First-principles data

Calculations on MgZn2-type ZrOs<sub>2</sub> with PET-OMat-S (machine-learned potential) yield a cell volume per atom of 17.0 A^3/atom. Experiment gives ZrOs2 (P63/mmc) a volume of 16.57 Å³/atom (diffraction).

With PET-OMat-S (machine-learned potential), we obtain for In<sub>2</sub>Ga<sub>3</sub>AlP<sub>6</sub> [Pm] a cell volume per atom of 22.6 A^3/atom.

Calculations on SnSi<sub>9</sub> [Cm] with r²SCAN yield a cell volume per atom of 21.4 A^3/atom.

Calculations on KPb3 [Pm-3m] with MACE-MPA-0 (machine-learned potential) yield a cell volume per atom of 32.5 A^3/atom.

With PET-OMAD-S (machine-learned potential), we obtain for Al<sub>5</sub>AsSb<sub>4</sub> [Cm] a cell volume per atom of 27.8 A^3/atom.

With PET-OMAD-S+D3(BJ) (machine-learned potential), we obtain for rock-salt YN a cell volume per atom of 14.0 A^3/atom. Experiment gives it a volume of 14.65 Å³/atom (diffraction).

Calculations on HfPtS4 [C2/m] with r2SCAN+D3(BJ) yield a cell volume per atom of 20.9 A^3/atom.

Calculations on GeSiO<sub>4</sub> [I4<sub>1</sub>md] with r²SCAN yield a cell volume per atom of 8.6 A^3/atom.

With SevenNet-l3i5 (machine-learned potential), we obtain for In<sub>3</sub>GaP<sub>2</sub>Sb<sub>2</sub> [Fmm2] a cell volume per atom of 29.6 A^3/atom.

With PBE, we obtain for NaLiSc<sub>4</sub>Au<sub>2</sub>O<sub>8</sub> [P-1] a cell volume per atom of 14.0 A^3/atom.

With PET-MAD-S 1.6+D3(BJ) (machine-learned potential), we obtain for Sb<sub>2</sub>Se<sub>2</sub>Te [R3m] a cell volume per atom of 28.9 A^3/atom. In experiments on it, the volume is 28.79 Å³/atom (diffraction).

With r²SCAN, we obtain for α-Na<sub>2</sub>CO<sub>3</sub> a cell volume per atom of 12.0 A^3/atom. Measurements on Na2CO3 (C2/m) find a volume of 11.56 Å³/atom (295 K, diffraction).

With PBE, we obtain for Zn<sub>2</sub>GeSnN<sub>4</sub> [Pc] a cell volume per atom of 12.8 A^3/atom.

Calculations on GeSn<sub>3</sub>Si<sub>2</sub>N<sub>8</sub> [Pm] with PBEsol yield a cell volume per atom of 13.7 A^3/atom.

With PBEsol, we obtain for sulvanite Cu3VS4 [P-43m] a cell volume per atom of 19.0 A^3/atom. Experiment gives it a volume of 19.59 Å³/atom (diffraction).

Calculations on wurtzite MgSe [P63mc] with PBEsol yield a cell volume per atom of 26.1 A^3/atom.

Calculations on scheelite-type BaWO<sub>4</sub> with PBE yield a cell volume per atom of 17.6 A^3/atom.

With PBEsol, we obtain for Mg<sub>3</sub>LiAu<sub>2</sub> [P-3m1] a cell volume per atom of 17.3 A^3/atom.

Calculations on GaSe [P-6m2] with LDA yield a cell volume per atom of 23.5 A^3/atom. When GaSe (P-6m2) is measured, the volume is 24.14 Å³/atom (diffraction).

With r²SCAN, we obtain for Ti<sub>3</sub>VWSi<sub>3</sub> [P6<sub>3</sub>22] a cell volume per atom of 14.7 A^3/atom.

With PBE, we obtain for CdZnS<sub>2</sub> [R3m] a cell volume per atom of 23.3 A^3/atom.

With PET-MAD-S 1.6 (machine-learned potential), we obtain for SnCSi<sub>10</sub> [Cm] a cell volume per atom of 19.3 A^3/atom.

Calculations on Zr<sub>2</sub>HfPbSi<sub>2</sub>O<sub>12</sub> [C2] with SevenNet-0 (machine-learned potential) yield a cell volume per atom of 21.3 A^3/atom.

Calculations on W<sub>3</sub>MoN<sub>4</sub> [Pmn2<sub>1</sub>] with r²SCAN yield a cell volume per atom of 10.2 A^3/atom.

Calculations on Na<sub>2</sub>Li<sub>2</sub>Se<sub>3</sub>S [P3m1] with PET-OMat-S (machine-learned potential) yield a cell volume per atom of 22.3 A^3/atom.

With SevenNet-l3i5 (machine-learned potential), we obtain for Ba<sub>2</sub>ZrSnO<sub>6</sub> [Fm-3m] a cell volume per atom of 15.0 A^3/atom.

With PET-OMat-S (machine-learned potential), we obtain for LaSbTe [P4/nmm] a cell volume per atom of 31.4 A^3/atom.

With SevenNet-0 (machine-learned potential), we obtain for Ta<sub>2</sub>NbVN<sub>4</sub> [Amm2] a cell volume per atom of 10.6 A^3/atom.

Calculations on NaSbTe<sub>2</sub> [P3m1] with PET-OMAD-S (machine-learned potential) yield a cell volume per atom of 38.1 A^3/atom.

Calculations on Ni<sub>2</sub>GaSb [Pmn2<sub>1</sub>] with PBEsol yield a cell volume per atom of 14.7 A^3/atom.

Calculations on PtNiSi [F-43m] with PBEsol yield a cell volume per atom of 13.7 A^3/atom.

Calculations on NiSnAs<sub>2</sub> [R3m] with PBE yield a cell volume per atom of 23.5 A^3/atom.